First-principles data

r2SCANh gives triclinic Nb3TiBiNa2O4F16 in No. 1 a formation energy of -3.20 eV per atom.

r2SCAN+D4 predicts that monoclinic BNH in No. 8 has a volume of 8.9 Å³ per atom.

r2SCAN gives tetragonal HfScCN in No. 123 a formation energy of -1.60 eV per atom.

r2SCAN+rVV10 predicts that rhombohedral MgLi4Te3 in No. 166 has a net magnetic moment of 0.00 μB per atom.

r2SCAN gives the (110) Heusler GaPd2Li surface in No. 225 a work function of 4.11 eV.

HSE06 gives Zn4Ta2O9 in P-3c1 a computed band gap of 4.77 eV.

Boltzmann equation in PET-MAD, on a structure that the potential relaxed and DFT didn't, with Al's mass set to 114.8 predicts that ZnAlBiTe in R3m (temperature: 300, mass of: Al, mass: 114.8) has a mean lattice thermal conductivity at 300 K by the Boltzmann equation in a learned potential, with one element's mass changed of 12.47 W/(m K), a lattice thermal conductivity in its best direction at 300 K by the Boltzmann equation in a learned potential, with one element's mass changed of 13.17 W/(m K), a lattice thermal conductivity in its worst direction at 300 K by the Boltzmann equation in a learned potential, with one element's mass changed of 11.07 W/(m K), a ratio of the best direction's lattice thermal conductivity to the worst's at 300 K by the Boltzmann equation in a learned potential, with one element's mass changed of 1.19, a mean lattice thermal conductivity with one isotope of each element at 300 K by the Boltzmann equation in a learned potential, with one element's mass changed of 12.59 W/(m K) and a mean width of the phonons, as a share of their frequency, at 300 K by the Boltzmann equation in a learned potential, with one element's mass changed of 0.87 %.

Measurements on Ga2CoMn (Fm-3m) find a saturation moment per atom of 0.335 μB (5 K, magnetometry). r2SCAN gives orthorhombic Ga2CoMn in No. 62 a largest atomic moment of 3.96 μB, a magnetisation of 0.00 T, a size of the spin polarisation at Fermi level of 0.00 % and a lead of parallel spins over the best other order of -9 meV per magnetic atom.

r2SCAN+U gives AlW3O8 in P-1 a bulk modulus of 224 GPa.

Boltzmann equation in r2SCAN predicts that alpha-copper(I) gallium oxide (temperature: 300) has a mean lattice thermal conductivity in r2SCAN at 300 K of 30.5 W/(m K), a lattice thermal conductivity in its worst direction at 300 K by the Boltzmann equation in r2SCAN of 23.82 W/(m K), a mean width of the phonons, as a share of their frequency, at 300 K by the Boltzmann equation in r2SCAN of 1.60 % and a share of the lattice thermal conductivity that is tunnelling between modes at 300 K by the Boltzmann equation in r2SCAN of 0.00 %.

anisotropic Eliashberg theory in r2SCAN gives tetragonal AlNb4Ti in No. 123 (spin-orbit: if heavy) a superconducting temperature by anisotropic Eliashberg theory in r2SCAN, with any correction for spin-orbit coupling of 9.2 K.

r2SCAN predicts that monoclinic Ti2Al2GeO9 in No. 15 has a density of 4.59 g/cm³, an energy above competing phases of 63 meV/atom and a cohesive energy of 6.21 eV/atom.

r2SCAN+rVV10 predicts that tetragonal Ga2ZnGeN4 in No. 121 (temperature: 300) has a lattice thermal conductivity along c at 300 K by the Boltzmann equation in r2SCAN of 95.75 W/(m K) and a rise in the lattice thermal conductivity in r2SCAN with dispersion forces at 300 K with one isotope of each element of 11.2 %.

HSE06 predicts that monoclinic lutetium hafnate (Lu2Hf2O7) in No. 12 has a lattice thermal conductivity in its best direction at 300 K by the Boltzmann equation in HSE06 of 5.84 W/(m K).

When Li2O2 (P63/mmc) is measured, the formation enthalpy is -151.2 kcal/mol (298 K). r2SCAN predicts that monoclinic dilithium peroxide (Li2O2) in No. 14 has a formation energy of -1.49 eV per atom.

r2SCAN gives Sr2VWO6 in Fm-3m a net magnetic moment of 0.00 μB per atom.

optB86b-vdW gives CsMgGaTe3 in Cmcm a net magnetic moment of 0.00 μB per atom.

r2SCAN predicts that monoclinic GaScLu2O6 in No. 14 has a density of 8.26 g/cm³, an energy above competing phases of 43 meV/atom and a cohesive energy of 6.65 eV/atom.

r2SCAN predicts that hexagonal GaZnBa in No. 187 has a volume of 28.6 Å³ per atom.

r2SCAN+rVV10 gives the (100) facet of monoclinic oxygen monofluoride (OF) in No. 15 a surface energy of 0.13 J/m².

r2SCAN predicts that orthorhombic Sn3NaP3 in No. 26 has a density of 4.15 g/cm³, an energy above competing phases of 3 meV/atom and a cohesive energy of 3.22 eV/atom.

r2SCAN predicts that YScAl2O6 in P-3m1 has a formation energy of -3.53 eV per atom.

r2SCAN+rVV10 gives monoclinic GaIn3SeS3 in No. 6 a bulk modulus of 34 GPa.

r2SCAN predicts that monoclinic GaAg2Rb2CsSeS3 in No. 14 has a computed band gap of 2.45 eV.

r2SCAN gives cubic HgLu2S4 in No. 227 (gap: HSE06, wavelength: 589, thickness: 500) a computed Kane energy of the transition across the least direct gap of 2.71 eV.

anisotropic Eliashberg theory in r2SCAN gives La2SiO in P4/nmm (spin-orbit: if heavy) a superconducting temperature by anisotropic Eliashberg theory in r2SCAN, with any correction for spin-orbit coupling of 0.2 K.

DD-r2SCANH with spin-orbit coupling predicts that tetragonal Cu2BaSe2 in No. 139 has an excess of the least direct gap over the band gap by DD-r2SCANH of 0.00 eV.

r2SCAN gives rhombohedral PdSi12As6 in No. 148 a shear modulus of 30 GPa and a Young's modulus of 78.3 GPa.

r2SCAN predicts that Tl2Pd5Se6 in P42/mnm has a volume of 24.9 Å³ per atom.

r2SCAN with the gap of HSE06, with independent particles gives trigonal Ga4OSe4 in No. 164 a film's extinction coefficient k at 248 nm of 1.32 and a film's refractive index n at 248 nm of 2.97.

r2SCAN predicts that Mo5SiP4 in P-6m2 has a shear modulus of 138 GPa and a Young's modulus of 345 GPa.

r2SCAN+rVV10 gives Nd2BiTe4 in Imma a formation energy of -1.18 eV per atom.